compound, symmetry, measured, functional, remark, result
CsI3Sn, Pnma, "volume 43.59 Å³/atom (300 K, diffraction)", HSEsol, it relaxed far from the starting structure, atomic volume 45.2 Å^3/atom
BaSrTi2O6, Fm-3m, -, revTPSS, -, ΔEf -3.20 eV/atom